Computed values

Calculations on tetragonal AlW₄Nb₂Ta (P4/mmm) ((110) plane strained biaxially by +2.4%) with PET-MAD-S 1.6 (machine-learned potential) yield a volume of 16.9 Å³/atom.
With PET-MAD-S 1.6+D3(BJ) (machine-learned potential), we obtain for alpha-MgCl₂ a volume of 22.1 Å³/atom. Experiment gives it a volume of 21.88 Å³/atom (diffraction).
With GGA-PBE, we obtain for Lu2ScZn9 (P-3m1) a volume of 18.0 Å³/atom.
With PET-OMat-S (machine-learned potential), we obtain for monoclinic RhMnB₂P₂ (Pm) a volume of 11.1 Å³/atom.
Calculations on monoclinic Ni₇Gd₃P₄ (C2/m) with PBE+U yield a volume of 14.4 Å³/atom.
With GFN1-xTB (tight binding), we obtain for monoclinic Ga₆N₅P (Cm) a volume of 14.5 Å³/atom.
With GGA-PBE, we obtain for In3Ga5Sb8 (Pm) (+0.5% uniaxial strain along [001]) a volume of 32.5 Å³/atom.
Calculations on rhombohedral ordered RuGe₀.₇₅Si₀.₂₅ (R3) with GGA-PBE yield a volume of 14.3 Å³/atom.
With r²SCAN, we obtain for CuAuSn8 (C222) a volume of 24.7 Å³/atom.
Calculations on NiAg3 (Cmmm) with GGA-PBE yield a volume of 16.0 Å³/atom.
With GGA-PBEsol, we obtain for t-ZrO₂ (ε_[100] = +1.6%, uniaxial) a volume of 11.2 Å³/atom. When unstrained ZrO2 (P42/nmc) is measured, the volume is 11.16 Å³/atom (diffraction).
With GGA-PBE, we obtain for SiCO4 (P21) (+0.8% biaxial strain in the (010) plane) a volume of 11.2 Å³/atom.
Calculations on tetragonal Ni₂LaGe₂ (I4/mmm) with GGA-PBEsol yield a volume of 16.9 Å³/atom.
Calculations on hexagonal CuNi₃ (P6̄m2) with PET-OMat-S (machine-learned potential) yield a volume of 11.0 Å³/atom.
With rigid-ion Morse (force field), we obtain for trigonal ordered Ge₀.₅Si₀.₅O₂ (P321) a volume of 18.2 Å³/atom.
Calculations on monoclinic ordered PbSn₂S₁.₅Se₁.₅ (Pm) (ε_[001] = -1.5%, uniaxial) with rSCAN yield a volume of 27.1 Å³/atom.
Calculations on tetragonal PbNaKN₂ (P4̄m2) (ε_[110] = -0.75%, uniaxial) with CHGNet 0.3.0 (machine-learned potential) yield a volume of 20.9 Å³/atom.
Calculations on tetragonal TlAgI₂ (I4/mcm) ((001) plane strained biaxially by +0.5%) with GGA-PBEsol yield a volume of 32.0 Å³/atom. When unstrained TlAgI2 (I4/mcm) is measured, the volume is 33.30 Å³/atom (diffraction).
With GGA-PBE, we obtain for tetragonal Au₂NiO₄ (I4₁/a) a volume of 12.3 Å³/atom.
Calculations on tetragonal ordered Ba₀.₅Sr₀.₅TiO₃ (P4/mmm) (ε_[110] = -2.4%, uniaxial) with CHGNet 0.3.0 (machine-learned potential) yield a volume of 12.6 Å³/atom.
With GFN1-xTB (tight binding), we obtain for trigonal PbSi₁₁ (P3m1) a volume of 23.4 Å³/atom.
Calculations on InGaO3 (Cm) with GGA-PBE yield a volume of 12.5 Å³/atom. Experimentally, InGaO3 (P63/mmc) has a volume of 11.42 Å³/atom (diffraction).
Calculations on rhombohedral CoSr₂B₆O₁₂ (R3̄) with PBE+U yield a volume of 11.1 Å³/atom.
Calculations on AlInGa2S6 (R3) (-1.5% uniaxial strain along [11-20]) with PBE+D3 yield a volume of 19.1 Å³/atom.
Calculations on tetragonal Al₂LuLaO₆ (P4/mmm) (P = 5 GPa) with PET-OMAD-S (machine-learned potential) yield a volume of 10.1 Å³/atom.
With r²SCAN, we obtain for trigonal Ga₂ScYO₆ (P3̄m1) a volume of 11.7 Å³/atom.
With vdW-DF-cx, we obtain for hexagonal Co₆TiGe₄Si₂ (P6̄m2) a volume of 12.4 Å³/atom.
With MACE-MPA-0+D3(BJ) (machine-learned potential), we obtain for SrCaTi2O6 (Cmmm) a volume of 11.7 Å³/atom.
With LAK, we obtain for rhombohedral PdBa₄O₆ (R3̄c) ((101̄0) plane strained biaxially by +1.6%) a volume of 18.4 Å³/atom.
Calculations on Ba2SnTiO6 (Amm2) with SevenNet-l3i5 (machine-learned potential) yield a volume of 14.1 Å³/atom.
With GGA-PBE, we obtain for rhombohedral ordered In₀.₄Ga₀.₄Al₀.₂P (R3m) (P = 1.5 GPa) a volume of 22.6 Å³/atom.
Calculations on YBi2O4Cl (P4/mmm) (+2.25% uniaxial strain along [001]) with GGA-PBE yield a volume of 17.5 Å³/atom. In experiments on unstrained YBi2O4Cl (P4/mmm), the volume is 16.46 Å³/atom (diffraction).